crystal	symmetry	case	theory	remark	result	expt.
TiMo5	Cmmm	-	r²SCAN+rVV10	-	density of states N(E) averaged over approximately EF ± 0.2 eV 0.443 states/eV per atom	-
ordered Sr0.5Ca1.5RhAgN	No. 69	-	vdW-DF2	-	calculated VBM–CBM gap 0.00 eV	-
ordered Al2Te0.5Se2.5	No. 5	-	LDA	-	direction-averaged hole mass mh (harmonic mean) 1.025 m_0	-
Pb2CGe	R3m	-0.75% uniaxial strain along [0001]	PET-OMat-S (machine-learned potential)	-	average volume per atom 26.1 Å³ per atom	-
UIr	No. 14	ε = +4.5% along [010], all other strain components zero	PBEsol+SOC	doubtful	magnetic moment per atom 0.51 Bohr magnetons per atom	unstrained UIr (P21/c): saturation moment per atom = 0.25 μB (2 K, magnetisation along the easy axis)
HfTiN	No. 129	-	PET-OMat-S (machine-learned potential)	without LO-TO splitting	highest optical phonon frequency at Γ 493 cm-1	-
AgNi3Cu2	No. 164	-	PBEsol	-	lowest optical-branch frequency at the BZ center (negative for an imaginary mode) 92.81 cm-1	-
CH7N7O4	No. 7	pressure: 2 GPa	r²SCAN+D3(BJ)	-	longest H–X distance (X = first-shell neighbor) 1.017 Å; ΔV/V0 -8.183 %	-
ordered Cs0.5K0.5ZnP	No. 164	in the unit cell of CsKZn2As2	r2SCAN	-	elastic stiffness c33 46.02 GPa; elastic stiffness c44 15.76 GPa; Poisson's ratio (Voigt–Reuss–Hill average) 0.156; longitudinal sound velocity vl (polycrystalline) 4.061 km s⁻¹; transverse sound velocity vt of the polycrystalline aggregate 2.594 km s⁻¹; elastic Debye temperature θD 278.2 K	-
Ti3Pt4	No. 139	-	r2SCAN	-	average volume per atom 16.0 Å³ per atom	-
TiHfCN	No. 160	-	r2SCAN	-	density ρ 9.561 g/cm3; average nearest-neighbour interatomic distance 2.202 Å; lattice parameter along the a axis 3.144 Å; c-axis lattice parameter 15.36 Å; average nearest-neighbor distance at the 6-coordinate Hf site 2.249 Å	-
Na8SF6	No. 148	in the unit cell of Ag8SF6	r2SCAN	doubtful	direction-averaged hole mass mh (harmonic mean) 5.990 m_0	-